Calculated properties

At the LDA level, tetragonal H<sub>2</sub>NNa (P-42<sub>1</sub>m) (remark: without LO-TO splitting) shows a highest-frequency Γ mode without LO–TO splitting of 3221 cm⁻¹. In experiments on H2NNa (Fddd), the highest zone-centre phonon is 3258 cm⁻¹ (powder, 295 K, Raman spectroscopy). At the PBEsol level, tetragonal Ag-Ga-Zn compound AgGa<sub>2</sub>Zn<sub>5</sub> (I4/mmm) (remark: without LO-TO splitting) shows a highest-frequency Γ mode without LO–TO splitting of 191 cm⁻¹. At the PBEsol level, orthorhombic barium indate (biaxial ε<sub>∥</sub> = +1%, (001) plane) (remark: without LO-TO splitting) shows a highest-frequency Γ mode without LO–TO splitting of 620 cm⁻¹. According to r2SCAN, orthorhombic Mg<sub>3</sub>PbSSe<sub>3</sub> (Pmm2) (remark: without LO-TO splitting) has a highest-frequency Γ mode without LO–TO splitting of 313 cm⁻¹. According to r2SCAN, MgCrO2 (P4/mmm) (remark: not the ground state; without LO-TO splitting) has a highest-frequency Γ mode without LO–TO splitting of 481 cm⁻¹. According to PET-OMAD-S (machine-learned potential), rhombohedral CdPb<sub>3</sub>S<sub>2</sub>Se<sub>2</sub> (R3m) (under uniaxial strain of -4.5% in the [11-20] direction, other dimensions fixed) (remark: without LO-TO splitting) has a highest-frequency Γ mode without LO–TO splitting of 237 cm⁻¹. At the SOGGA level, Ruddlesden-Popper Ba<sub>2</sub>O<sub>4</sub>Zr (remark: without LO-TO splitting) shows a highest-frequency Γ mode without LO–TO splitting of 535 cm⁻¹. According to r2SCAN+rVV10, trigonal SSe<sub>2</sub>TeV<sub>2</sub> (P3m1) (remark: without LO-TO splitting) has a highest-frequency Γ mode without LO–TO splitting of 345 cm⁻¹. At the MACE-MPA-0 (machine-learned potential) level, monoclinic In<sub>2</sub>Ti<sub>2</sub>O<sub>7</sub> (indium titanium oxide) (C2/m) (-3% (001) biaxial strain, out-of-plane dimension fixed) (remark: without LO-TO splitting) shows a highest-frequency Γ mode without LO–TO splitting of 879 cm⁻¹. At the PBEsol level, tetragonal Zr-Bi compound Zr<sub>2</sub>Bi (I4/mmm) (in the unit cell of Ti<sub>2</sub>Bi) (remark: without LO-TO splitting) shows a highest-frequency Γ mode without LO–TO splitting of 270 cm⁻¹. At the r2SCAN level, tetragonal AuCuIn<sub>2</sub>Te<sub>4</sub> (gold copper indium telluride) (I-4) (remark: without LO-TO splitting) shows a highest-frequency Γ mode without LO–TO splitting of 171 cm⁻¹. According to rVV10, alpha-tetraphosphorus pentasulfide (remark: without LO-TO splitting) has a highest-frequency Γ mode without LO–TO splitting of 631 cm⁻¹. According to MACE-MPA-0 (machine-learned potential), tetragonal Ag-Au compound Ag<sub>2</sub>Au (I4/mmm) (biaxial ε<sub>∥</sub> = +2%, (001) plane) (remark: without LO-TO splitting) has a highest-frequency Γ mode without LO–TO splitting of 135 cm⁻¹. According to r2SCAN, BaCu2HfS4 (I222) (-1.2% uniaxial strain along [100]) (remark: without LO-TO splitting) has a highest-frequency Γ mode without LO–TO splitting of 369 cm⁻¹. According to PET-OMAD-S (machine-learned potential), Zn3STe2 (Cmc21) (remark: without LO-TO splitting) has a highest-frequency Γ mode without LO–TO splitting of 298 cm⁻¹. According to PET-MAD-S 1.6 (machine-learned potential), Zr2BiSb (R3m) (-1.5% uniaxial strain along [0001]) (remark: without LO-TO splitting) has a highest-frequency Γ mode without LO–TO splitting of 209 cm⁻¹. At the PBEsol level, rhombohedral HgHfCl<sub>6</sub> (mercury hafnium chloride) (R-3) (remark: without LO-TO splitting) shows a highest-frequency Γ mode without LO–TO splitting of 335 cm⁻¹. At the r2SCAN level, tetragonal CSi<sub>7</sub> (I-42m) (under 7.5 GPa pressure) (remark: without LO-TO splitting) shows a highest-frequency Γ mode without LO–TO splitting of 751 cm⁻¹. At the HISS level, B2 AlPd (Pm-3m) (biaxial ε<sub>∥</sub> = -1.2%, (001) plane) (remark: doubtful: the k-mesh, or the interpolation on it, may be too coarse; without LO-TO splitting) shows a highest-frequency Γ mode without LO–TO splitting of 238 cm⁻¹. According to vdW-DF-cx, TaRhIrAl (Pmmm) (remark: without LO-TO splitting) has a highest-frequency Γ mode without LO–TO splitting of 327 cm⁻¹. At the PBEsol level, monoclinic Mg<sub>2</sub>PbS<sub>2</sub>Se<sub>2</sub>Sn (Cm) (under uniaxial strain of +2% in the [001] direction) (remark: without LO-TO splitting) shows a highest-frequency Γ mode without LO–TO splitting of 246 cm⁻¹. According to r2SCAN, tetragonal Rb<sub>2</sub>AuH<sub>5</sub> (rubidium gold hydride) (I4mm) (remark: without LO-TO splitting) has a highest-frequency Γ mode without LO–TO splitting of 2077 cm⁻¹. According to HSE06, cubic Ca-Pd-Ag compound CaPdAg<sub>4</sub> (F-43m) (remark: without LO-TO splitting) has a highest-frequency Γ mode without LO–TO splitting of 243 cm⁻¹. At the LDA level, tetragonal Br<sub>2</sub>Cl<sub>2</sub>Cs<sub>2</sub>Zn (I4/mmm) (remark: without LO-TO splitting) shows a highest-frequency Γ mode without LO–TO splitting of 187 cm⁻¹.